First-principles data

chalcopyrite lithium indium diselenide (gap: G0W0, wavelength: 589, thickness: 500) was studied in r2SCAN with independent particles and G0W0's gap, at long wavelengths, where its n(0) (IPA) equals 2.24 and its Δn(ω→0) in the IPA equals 0.005. In experiments on LiInSe2 (Pna21), the refractive index is 2.6035 (single crystal, at 500 nm, greatest principal value, as-grown crystal, n_Z).

manganese orthosilicate in #70 (gap: HSE06, wavelength: 589, thickness: 500) was studied in r2SCAN with independent particles and HSE06's gap, at long wavelengths, where its n(0) (IPA) equals 1.85 and its Δn(ω→0) in the IPA equals 0.027. Measurements on Mn2SiO4 (Pnma) find a size of the birefringence of 0.0423 (at 589 nm, immersion). Measurements on Mn2SiO4 (tephroite, Pnma) find a refractive index of 1.807 (natural mineral).

Ag2CdO4 in I41/a (gap: HSE06, wavelength: 589, thickness: 500) was studied in r2SCAN with independent particles and HSE06's gap, at long wavelengths, where its n(0) (IPA) equals 2.78 and its Δn(ω→0) in the IPA equals 0.367.